MACE-MPA-0 (machine-learned potential) predicts that ordered Rb$_{2}$K$_{4}$Sb$_{0.5}$As$_{0.5}$Bi [Imm2, orthorhombic] has a volume of 46 Å³/atom. rev-vdW-DF2 gives Al2 Au2 Li2 Sr1 [R-3m, rhombohedral] a volume of 21 Å³/atom. hybrid DFT (HSE06) gives wurtzite-stannite copper cadmium germanium sulfide [Pmn2$_{1}$, orthorhombic] ((010) biaxial strain, ε = -1%) a volume of 20 Å³/atom. When unstrained Cu2CdGeS4 (Pmn21) is measured, the volume is 19.85 Å³/atom (diffraction). r2SCAN+rVV10 gives Ag1 Au7 [Fm-3m, cubic] a volume of 17 Å³/atom. DFT (PBEsol) gives Al4 As1 Bi6 In3 [R3m, rhombohedral] (+1.6% [0001] uniaxial strain) a volume of 33 Å³/atom. DFT (r2SCAN) gives BaScLiSSe2 [Cmcm] a volume of 24 Å³/atom. hybrid DFT (HSE06) predicts that FeNiAl2 [P4/mmm] has a volume of 12 Å³/atom. r2SCAN+D3(BJ) gives ZrTiS4 [P2/m] (+1.5% biaxial strain in the (100) plane) a volume of 21 Å³/atom. DFT (r2SCAN) gives HgGa4As4S [R3m] (-1.2% biaxial strain in the (10-10) plane) a volume of 23 Å³/atom. MACE-MPA-0 (machine-learned potential) gives As4 Be1 Mg1 Pb1 Sn1 [P1, triclinic] a volume of 26 Å³/atom. rVV10 gives C6H18Si2Se [C2/c] a volume of 10 Å³/atom. DFT (r2SCAN) gives Ga1 Li1 Pt1 Ti1 [F-43m, cubic] a volume of 14 Å³/atom. MACE-MPA-0 (machine-learned potential) predicts that SnGe4Se3Te2 [I4mm] has a volume of 26 Å³/atom. DFT (r2SCAN) gives RaCr2Bi2 [I4/mmm] (at 1.5 GPa) a volume of 29 Å³/atom. r2SCAN+rVV10 gives Ag1 Cu1 Se6 [C2/m, monoclinic] a volume of 24 Å³/atom. optPBE-vdW predicts that Pt1 V1 [P4/mmm, tetragonal] has a volume of 14 Å³/atom. When it is measured, the volume is 14.08 Å³/atom (diffraction). DFT (r2SCAN) gives Ca2 O8 Si3 [C2/m, monoclinic] a volume of 10 Å³/atom. OFR2 gives Tl1 Y3 [Pm-3m, cubic] ((111) biaxial strain, ε = +1.5%) a volume of 28 Å³/atom. DFT (PBEsol) predicts that Co2 Fe5 Ni5 [C2/m, monoclinic] has a volume of 11 Å³/atom. PET-OMat-S+D3(BJ) (machine-learned potential) predicts that thiourea (thiocarbamide) phase VI (at a pressure of 4 GPa) has a volume of 9 Å³/atom. DFT (r2SCAN) gives Co2PtMn [Pmmm] a volume of 13 Å³/atom. MS2 gives ordered Ga$_{0.5}$Al$_{0.5}$P$_{0.5}$As$_{0.5}$ [Pmm2, orthorhombic] ((001) biaxial strain, ε = -1%) a volume of 22 Å³/atom. revTPSS predicts that As1 Bi3 Rh4 Ti4 [P-43m, cubic] has a volume of 19 Å³/atom. DFT (r2SCAN) predicts that AlB2-type manganese diboride [P6/mmm, hexagonal] (remark: not the ground state) has a volume of 8 Å³/atom. Measurements on MnB2 (P6/mmm) find a volume of 7.92 Å³/atom (diffraction). DFT (PBEsol) predicts that La2 Rh1 [R-3m, rhombohedral] has a volume of 30 Å³/atom. DFT (r2SCAN) predicts that R-phase BFO has a volume of 12 Å³/atom. In experiments on it, the volume is 12.48 Å³/atom (diffraction). MACE-MPA-0 (machine-learned potential) gives In1 S5 Sc1 Te1 [P1, triclinic] a volume of 30 Å³/atom. rVV10 predicts that C$_{4}$H$_{10}$Se [P1, triclinic] has a volume of 9 Å³/atom. PET-OMAD-S (machine-learned potential) gives Ag1 Al3 Cu3 [P1, triclinic] (ordered P1 structure with 42% unlike-atom pairs) a volume of 14 Å³/atom. DFT (r2SCAN) predicts that Cu4 Pt5 Rh1 [P4/mmm, tetragonal] has a volume of 14 Å³/atom. DFT (r2SCAN) predicts that GdMn2Si2 [I4/mmm] (+1.6% biaxial strain in the (001) plane) has a volume of 16 Å³/atom. r2SCAN+D3(BJ) gives LiCoCl3 [Cmc21] a volume of 21 Å³/atom.